formula & symmetry & case & functional & remark & result & observed \\
\hline
α-Mg & - & - & PET-MAD-S 1.6 (machine-learned potential) & - & mean atomic volume 22.8 Å³/atom & volume = 23.24 Å³/atom (diffraction) \\
GaAl4P5 & R3m & +3% biaxial strain in the (0001) plane & PET-OMat-S (machine-learned potential) & - & strain energy 20.32 meV atom⁻¹; average in-plane normal stress (+ tensile, − compressive) 4.974 GPa & - \\
rhombohedral BiGaPt2Mn2 & No. 160 & ferromagnetic configuration & PW91 & - & density of states within about 0.4 eV of the Fermi energy 0.606 states/eV per atom; spin polarisation near the Fermi level -11.56 %; largest local magnetic moment (spin contribution) 3.801 Bohr magnetons & - \\
orthorhombic MoW & No. 65 & - & DFT (PBEsol) & - & speed of sound (longitudinal, polycrystalline) 5.738 km s⁻¹; shear sound speed (polycrystalline) 3.075 km s⁻¹; Debye temperature ΘD from the average sound velocity 409.6 K & - \\
hexagonal Co7Ir & No. 187 & +1.5% (0001) biaxial strain & PET-OMat-S (machine-learned potential) & - & strain energy 6.465 meV atom⁻¹; average in-plane normal stress (+ tensile, − compressive) 5.774 GPa & - \\
β1-Cu3Al & Fm-3m & - & AM05 & - & mean atomic volume 12.0 Å³/atom & - \\
tetragonal TaBiSr2O6 & No. 123 & - & DFT (PBE) & - & mean atomic volume 15.7 Å³/atom & - \\
monoclinic Ga5InN6 & No. 8 & under uniaxial strain of +3% in the [001] direction, other dimensions fixed & HSE06@PBE & - & calculated E_gap 2.08 eV & - \\
cubic AlMn & No. 221 & - & r2SCAN meta-GGA & - & density of states within about 0.2 eV of the Fermi energy 0.506 states/eV per atom; Fermi velocity averaged over the Fermi surface 5.509 10⁵ m/s; spin polarisation near the Fermi level -42.43 %; largest local magnetic moment (spin contribution) 3.362 Bohr magnetons & AlMn (τ, P4/mmm): ordered moment = 1.94 μB (for Mn) \\
NaTl-type InLi & - & - & r2SCAN meta-GGA & - & mean atomic volume 19.8 Å³/atom & volume = 19.53 Å³/atom (diffraction) \\
C16 RhZr2 & - & - & PET-OMat-S (machine-learned potential) & - & mean atomic volume 20.1 Å³/atom & - \\
PbCdSSe & P3m1 & - & HSE06@PBE & doubtful: the gap is so narrow that the bands may be crossed or inverted & calculated E_gap 0.13 eV & - \\
Nb3Sb & Pm-3n & -3.6% biaxial strain in the (001) plane, other dimensions held & DFT-LDA & without LO-TO splitting & top zone-centre optical mode 291 cm-1 & unstrained Nb3Sb (Pm-3n): highest zone-centre phonon = 264.6 cm⁻¹ (single crystal, 33 K, Raman scattering) \\
orthorhombic MgPb2SSe2 & No. 71 & - & DFT (PBEsol) & - & mean atomic volume 25.1 Å³/atom & - \\
monoclinic ZrTa2CN2 & No. 8 & - & SevenNet-l3i5 (machine-learned potential) & - & softest optical mode frequency at q = 0 (negative if unstable) 94.88 cm-1 & - \\
cubic TiSrO3 & - & +0.5% [001] uniaxial strain & DFT (PBE) & - & softest optical mode frequency at q = 0 (negative if unstable) -157.0 cm-1; ε∞ (isotropic average) 6.342 & unstrained TiSrO3 (cubic perovskite, Pm-3m): electronic permittivity = 5.1 (single crystal, ellipsometry) \\